First-principles data

YTiB4 (Immm) was studied in DFT-PBEsol (remark: without LO-TO splitting), where its highest optical phonon frequency at Γ equals 801 1/cm. Within SevenNet-l3i5 (machine-learned potential), CaNi4O8 (R-3m) (+1% biaxial strain in the (0001) plane) (remark: without LO-TO splitting) is found to have a highest optical phonon frequency at Γ of 544 1/cm. Within HSE06+D3, bismuth selenide bromide (P63mc) (under biaxial strain of +2.25% in the (0001) plane) (remark: without LO-TO splitting) is found to have a highest optical phonon frequency at Γ of 182 1/cm. In the lab, BiSeBr (Pnma) shows a highest zone-centre phonon of 180 cm⁻¹ (film, Raman). Within DFT (r2SCAN), CrTiWN3 (P3m1) (remark: without LO-TO splitting) is found to have a highest optical phonon frequency at Γ of 648 1/cm.